First-principles data

When In2NP [P3m1] is calculated with LDA, the average volume per atom is 19.8 Å³ per atom. When Li5ClBr4 [I4/mmm] is calculated with SevenNet-l3i5 (machine-learned potential), the average volume per atom is 20.3 Å³ per atom. We ran SevenNet-l3i5 (machine-learned potential) on NbWCN [Fdd2] and found that its average volume per atom is 10.9 Å³ per atom. When Cd4AsPCl2 [P1] is calculated with PBEsol, the average volume per atom is 27.9 Å³ per atom. We ran r2SCAN+D3(BJ) on Al2SeS [R3m] and found that its average volume per atom is 23.2 Å³ per atom. When Ga2Al2GeO8 [Cm] (-2% uniaxial strain along [001]) is calculated with SevenNet-l3i5 (machine-learned potential), the average volume per atom is 10.7 Å³ per atom. When ZnAl2ZrN4 [Pm] is calculated with MACE-MPA-0 (machine-learned potential), the average volume per atom is 12.3 Å³ per atom. We ran vdW-DF-cx on α-PbO2-type titanium dioxide (+3% isotropic strain within the (010) plane) and found that its average volume per atom is 10.5 Å³ per atom. Experimentally, unstrained TiO2 (P42/mnm) has a volume of 10.41 Å³/atom (diffraction). We ran SevenNet-l3i5 (machine-learned potential) on OsRh3B8 [Amm2] (-1.6% isotropic strain within the (001) plane) and found that its average volume per atom is 9.1 Å³ per atom. When SnZnS2 [Pm] (ε_[100] = +1%, uniaxial) is calculated with r2SCAN+rVV10, the average volume per atom is 25.7 Å³ per atom. When Mg6CuSb [Amm2] is calculated with PET-OMat-S (machine-learned potential), the average volume per atom is 21.6 Å³ per atom. When Ta3NbN4O4 [Cm] (-1% biaxial strain in the (100) plane) is calculated with PBE, the average volume per atom is 13.6 Å³ per atom. We ran PBE on BaS (barium sulfide) [P63/mmc] (ε_[1-100] = +2.4%, uniaxial) and found that its average volume per atom is 33.6 Å³ per atom. Experiment gives unstrained BaS (Fm-3m) a volume of 32.58 Å³/atom (diffraction). We ran PBEsol on CdZn2O3 [P63mc] (ε_[0001] = +1.6%, uniaxial) and found that its average volume per atom is 13.1 Å³ per atom. When YScO3 [Pm-3m] is calculated with r2SCAN, the average volume per atom is 12.7 Å³ per atom. When NaLi2Te3 [P-62m] is calculated with MACE-MPA-0 (machine-learned potential), the average volume per atom is 29.2 Å³ per atom.